Computed values

formula & space group & system & functional & average volume per atom [Å^3/atom] & expt. \\
\hline
ReMoTe4 & P-6m2, no. 187 & - & PBE+D3(BJ) & 24 & - \\
Cs3Bi2 & C2/c & - & MACE-MPA-0 (machine-learned potential) & 54 & volume = 50.91 Å³/atom (293 K, diffraction) \\
MgCuSe2 & R3m, no. 160 & ε_[0001] = +1%, uniaxial & DFT (PBEsol) & 23 & - \\
SrCuOTe & Cmcm & - & DFT (PBEsol) & 22 & - \\
SnHfSrBaO6 & Pmmm, no. 47 & ε_[010] = +0.8%, uniaxial & DFT (PBE) & 14 & - \\
4H-SiC & - & ε_biax = +2% in the (11-20) plane & DFT (PBEsol) & 11 & unstrained SiC (R3m): volume = 10.36 Å³/atom (diffraction) \\
ordered InP0.5As0.5 & P-4m2, no. 115 & - & GFN1-xTB (tight binding) & 27 & - \\
4H-ZnS & - & input structure in space group P63mc & DFT (PBEsol) & 19 & volume = 19.81 Å³/atom (4-layer polytype, diffraction) \\
SnGeIn2Te5 & R3m, no. 160 & - & rev-vdW-DF2 & 31 & - \\
SnPbF4 & C222_1, no. 20 & ε_biax = +2% in the (010) plane & PET-OMAD-S (machine-learned potential) & 18 & - \\
BiNaS2 & Fdd2, no. 43 & - & PET-OMAD-S (machine-learned potential) & 23 & - \\
EuLi2 & Fd-3m, no. 227 & - & PET-OMat-S (machine-learned potential) & 28 & - \\
GaInO3 & R32, no. 155 & ε_biax = -1.2% in the (0001) plane & RPBE & 12 & unstrained GaInO3 (P63/mmc): volume = 11.42 Å³/atom (diffraction) \\
Sn2GeTe3 & P-3m1, no. 164 & - & DFT (PBEsol) & 30 & - \\
HgCd5S3Se3 & Cm, no. 8 & - & MACE-MPA-0 (machine-learned potential) & 28 & - \\
LiYZr2O6 & Amm2 & - & DFT (PBE) & 14 & - \\
Ru2BaP2 & I4/mmm, no. 139 & - & SevenNet-0 (machine-learned potential) & 20 & - \\
BaHfSn2O7 & Imma & - & DFT (PBEsol) & 13 & - \\
GaKGeO4 & P6_3, no. 173 & - & MACE-MPA-0+D3(BJ) (machine-learned potential) & 16 & - \\
Pb3Sn2S5 & C2/m & - & PET-MAD-S 1.6 (machine-learned potential) & 26 & - \\
AlB5P6 & Amm2, no. 38 & - & rev-vdW-DF2 & 17 & - \\
TiPbSe3 & R3m, no. 160 & - & DFT-LDA & 23 & - \\
cubic TiBaO3 & - & ε_biax = -1.2% in the (111) plane & DFT (PBE) & 13 & unstrained TiBaO3 (Pm-3m): volume = 13.61 Å³/atom (diffraction) \\
ThSi & P63/mmc & started as NiAs type & r2SCAN meta-GGA & 29 & ThSi (Pnma): volume = 24.08 Å³/atom (diffraction) \\